Compound; Space group; Theory; Result; measured
Cs2BeBr4 (cesium beryllium bromide); P2_1/m; r²SCAN+rVV10 shifted to the HSE06 gap; "n(589 nm) at 22° from the a axis 1.74; index of refraction for b-polarized light (589 nm) 1.74; principal refractive index at 589 nm (axis inclined 14° to c) 1.75"; -
BP; R-3m; r²SCAN shifted to the HSE06 gap; "refractive index at 589 nm (E ⊥ c) 3.05; RI at 589 nm (along c) 3.18"; BP (F-43m): refractive index = 2.98 (single crystal, Brewster angle at 778 nm), refractive index = 3.34 (at 458 nm, 298 K, Brewster angle)
C12H14N4O3; P-1; r²SCAN+rVV10 shifted to the HSE06 gap; "n(589 nm) at 43° from the a axis 1.54; 589 nm refractive index along an indicatrix axis inclined at 28° to b 1.77; principal refractive index at 589 nm (axis inclined 14° to c) 1.88"; -
GaI (gallium iodide); I4/mmm; r²SCAN+rVV10 shifted to the HSE06 gap; "refractive index at 589 nm (E ⊥ c) 3.21; RI at 589 nm (along c) 3.57"; -
CdGa2Br6; C2/c; r²SCAN+rVV10 shifted to the HSE06 gap; "index of refraction for b-polarized light (589 nm) 2.05; n(589 nm) for E ⊥ bc 2.08; RI at 589 nm (along c) 2.08"; -
Tl3In3SnBr8 (thallium indium tin bromide); R-3m; r²SCAN+rVV10 shifted to the HSE06 gap; "refractive index at 589 nm (E ⊥ c) 2.44; RI at 589 nm (along c) 2.43"; -
Ba8As4Br3Cl; R-3m; r²SCAN+rVV10 shifted to the HSE06 gap; "refractive index at 589 nm (E ⊥ c) 2.73; RI at 589 nm (along c) 2.72"; -
RbAgCrO4 (rubidium silver chromium oxide); P31c; r²SCAN shifted to the HSE06 gap; "refractive index at 589 nm (E ⊥ c) 2.10; RI at 589 nm (along c) 2.03"; -
Tl2LaBiSe4 (thallium lanthanum bismuth selenide); P2/m; r²SCAN+rVV10 shifted to the HSE06 gap; "refractive index for 589 nm light polarised parallel to the a-axis 3.91; refractive index n for 589 nm light polarised normal to (001) 4.07; index of refraction for b-polarized light (589 nm) 4.16"; -
CsRbSeO3; P-3m1; r²SCAN shifted to the HSE06 gap; "refractive index at 589 nm (E ⊥ c) 1.72; RI at 589 nm (along c) 1.63"; -
Li2TeBr6; P-31m; r²SCAN+rVV10 shifted to the HSE06 gap; "refractive index at 589 nm (E ⊥ c) 2.63; RI at 589 nm (along c) 2.55"; -
TlBiMgBr6 (thallium bismuth magnesium bromide); P-31c; r²SCAN shifted to the HSE06 gap + spin-orbit coupling; "refractive index at 589 nm (E ⊥ c) 2.32; RI at 589 nm (along c) 2.28"; -
PdB2S4O16; P-1; r²SCAN+rVV10 shifted to the HSE06 gap; "n(589 nm) at 35° from the a axis 1.61; 589 nm refractive index along an indicatrix axis inclined at 7° to b 1.66; principal refractive index at 589 nm (axis inclined 32° to c) 1.69"; -
TlGeF3; P2_1/m; r²SCAN+rVV10 shifted to the HSE06 gap; "n(589 nm) at 29° from the a axis 1.84; principal refractive index at 589 nm (axis inclined 13° to c) 1.85; index of refraction for b-polarized light (589 nm) 1.93"; -
C7H10N2O6; P21; r²SCAN+rVV10 shifted to the HSE06 gap; "index of refraction for b-polarized light (589 nm) 1.52; n(589 nm) for E ⊥ bc 1.68; RI at 589 nm (along c) 1.73"; -
C3H12GaP; P21/m; r²SCAN+rVV10 shifted to the HSE06 gap; "refractive index (589 nm, nearly ⊥ bc plane) 1.68; index of refraction for b-polarized light (589 nm) 1.69; principal refractive index at 589 nm (axis inclined 4° to c) 1.73"; -
CaNi2(PO4)2; C2/c; r²SCAN+U shifted to the HSE06 gap; "n(589 nm) at 43° from the a axis 1.72; 589 nm refractive index along an indicatrix axis inclined at 8° to b 1.73; principal refractive index at 589 nm (axis inclined 17° to c) 1.73"; -
KLiMoCl6 (potassium lithium molybdenum chloride); Cc; r²SCAN+U+rVV10 shifted to the HSE06 gap; "n(589 nm) at 32° from the a axis 1.89; index of refraction for b-polarized light (589 nm) 1.91; principal refractive index at 589 nm (axis inclined 32° to c) 1.97"; -
Rb3PO3S; R3c; r²SCAN shifted to the HSE06 gap; "refractive index at 589 nm (E ⊥ c) 1.65; RI at 589 nm (along c) 1.71"; -
Li4Cr3Sn2V3O16; P1; r²SCAN+U shifted to the HSE06 gap; "principal refractive index at 589 nm (axis inclined 11° to c) 2.12; 589 nm refractive index along an indicatrix axis inclined at 26° to b 2.21; n(589 nm) at 55° from the a axis 2.59"; -
RaPb(SO4)2; Pmc2_1; r²SCAN shifted to the HSE06 gap; "refractive index for 589 nm light polarised parallel to the a-axis 1.79; index of refraction for b-polarized light (589 nm) 1.80; RI at 589 nm (along c) 1.80"; -
MoBr2Cl2; C2/m; r²SCAN+U+rVV10 shifted to the HSE06 gap; "principal refractive index at 589 nm (axis inclined 53° to c) 2.27; n(589 nm) at 16° from the a axis 3.34; 589 nm refractive index along an indicatrix axis inclined at 9° to b 3.91"; -
HgIBr; Cmc2_1; r²SCAN+rVV10 shifted to the HSE06 gap; "refractive index for 589 nm light polarised parallel to the a-axis 2.09; index of refraction for b-polarized light (589 nm) 2.44; RI at 589 nm (along c) 2.40"; -
CsNbV2O8 (cesium niobium vanadium oxide); P2_1/m; r²SCAN shifted to the HSE06 gap; "n(589 nm) at 42° from the a axis 2.05; index of refraction for b-polarized light (589 nm) 2.08; principal refractive index at 589 nm (axis inclined 26° to c) 2.11"; -
Ag2InGaSe4 (silver indium gallium selenide); I-4; r²SCAN+rVV10 shifted to the HSE06 gap; "refractive index at 589 nm (E ⊥ c) 2.98; RI at 589 nm (along c) 2.86"; -
LiPdF5; C2/c; r²SCAN shifted to the HSE06 gap; "n(589 nm) for E ⊥ bc 1.78; index of refraction for b-polarized light (589 nm) 1.78; RI at 589 nm (along c) 1.93"; -
C4H4O3N2; P-1; r²SCAN+rVV10 shifted to the HSE06 gap; "principal refractive index at 589 nm (axis inclined 38° to c) 1.48; 589 nm refractive index along an indicatrix axis inclined at 46° to b 1.90; 589 nm refractive index along an indicatrix axis inclined at 44° to b 2.19"; -
KScMo2O8 (potassium scandium molybdenum oxide); P-3m1; r²SCAN shifted to the HSE06 gap; "refractive index at 589 nm (E ⊥ c) 1.88; RI at 589 nm (along c) 1.92"; -
C20H10CoN12; P-1; r²SCAN+rVV10 shifted to the HSE06 gap; "principal refractive index at 589 nm (axis inclined 33° to c) 1.64; n(589 nm) at 46° from the a axis 1.77; 589 nm refractive index along an indicatrix axis inclined at 24° to b 1.95"; -
Bi2Te3 (bismuth telluride); C2/m; r²SCAN+rVV10 shifted to the HSE06 gap; "n(589 nm) at 39° from the a axis 4.25; index of refraction for b-polarized light (589 nm) 6.90; principal refractive index at 589 nm (axis inclined 44° to c) 6.59"; Bi2Te3 (phase not stated): refractive index = 9.2 (single crystal, in the basal plane, over 8-14 um wavelength)
Cs2PaIBr5; I4mm; r²SCAN+rVV10 shifted to the HSE06 gap; "refractive index at 589 nm (E ⊥ c) 1.80; RI at 589 nm (along c) 1.82"; -
Na2ZnInF8 (sodium zinc indium fluoride); P2/m; r²SCAN shifted to the HSE06 gap; "n(589 nm) at 39° from the a axis 1.95; index of refraction for b-polarized light (589 nm) 2.21; principal refractive index at 589 nm (axis inclined 41° to c) 2.25"; -